crystal, space group, system, theory, average volume per atom [Å³ per atom], measured
Ca2AuAs, Fm-3m, +3% biaxial strain in the (110) plane, r²SCAN, 24.5, -
Ga4PAs3, P3m1, at 3 GPa, PET-OMat-S (machine-learned potential), 22.1, -
BaAgAs, P6_3/mmc, -, DFT-LDA, 26.0, volume = 27.32 Å³/atom (diffraction)
ordered WVSe0.5Te3.5, P3m1, -, rev-vdW-DF2, 24.6, -
Fe3PtNi3, R3m, +2.4% biaxial strain in the (0001) plane, EAM (force field), 12.1, -
beta-tin, -, -, GGA-PBEsol, 26.9, "volume = 27.06 Å³/atom (298 K, diffraction)"
MnFePt, Fmm2, -, MACE-MPA-0 (machine-learned potential), 13.8, -
ordered Ge0.25Si0.75, P-4m2, -3% biaxial strain in the (001) plane, PET-OMat-S (machine-learned potential), 20.3, -
Si5CGe4, R3m, +3% uniaxial strain along [1-100], GGA-PBEsol, 19.3, -
CdIn2HfO6, P-6m2, -, SevenNet-l3i5 (machine-learned potential), 14.3, -
W4MoN5, P-6m2, +1.6% biaxial strain in the (0001) plane, PET-MAD-S 1.6 (machine-learned potential), 10.3, -
SnP3, R-3m, +4.5% uniaxial strain along [0001], GGA-PBE, 22.2, unstrained SnP3 (R-3m): volume = 20.65 Å³/atom (diffraction)